Simulation summary

crystal & symmetry & system & theory & remark & volume [Å³ per atom] & experiment \\
\hline
trigonal AlCu3 & P-3m1 & at 2 GPa & PET-OMat-S (machine-learned potential) & - & 13 & - \\
orthorhombic AgLaMg6 & Amm2 & at 1.5 GPa & SevenNet-0 (machine-learned potential) & - & 24 & - \\
orthorhombic ordered TiSi0.5Ge0.5 & Pmma & +1.5% biaxial strain in the (100) plane & PET-MAD-S 1.6 (machine-learned potential) & doubtful: it relaxed to a cell whose proportions differ from the given one's by over 8% & 17 & - \\
cubic In3La & Pm-3m & - & DFT-PBE & - & 28 & - \\
cubic CdSr3F8 & Pm-3m & - & DFT-PBE & - & 16 & - \\
CdIn2Se2Te2 & C2 & +1.5% uniaxial strain along [100] & DFT-PBE & - & 34 & - \\
tetragonal ordered CdSe0.4Te0.6 & I-4m2 & - & DFT-PBE & - & 34 & - \\
MnCr2CoB2 & Cm & - & DFT-PBEsol & - & 9 & - \\
orthorhombic lithium magnesium nitride & - & -1.5% biaxial strain in the (100) plane & PET-MAD-S 1.6 (machine-learned potential) & - & 10 & - \\
hexagonal BiZnPbBr & P-6m2 & - & rev-vdW-DF2 & - & 30 & - \\
Al2GaP3 & Cc & - & GFN1-xTB (tight binding) & - & 22 & - \\
delta-tungsten mononitride & - & - & DFT-PBEsol & - & 10 & volume 10.23 Å³/atom (diffraction) \\
Hf3Si3N8 & R3 & - & MACE-MPA-0 (machine-learned potential) & - & 12 & - \\
InN & F-43m & at 3 GPa & PET-MAD-S 1.6 (machine-learned potential) & - & 15 & InN (P63mc) at ambient pressure: volume 15.39 Å³/atom (diffraction) \\
TaN & P63mc & - & DFT-PBEsol & - & 13 & TaN (P6/mmm): volume 11.28 Å³/atom (diffraction) \\
gallium nitride (GaN) & - & -0.5% uniaxial strain along [0001] & DFT-PBEsol & - & 11 & unstrained GaN (P63mc): volume 11.52 Å³/atom (diffraction) \\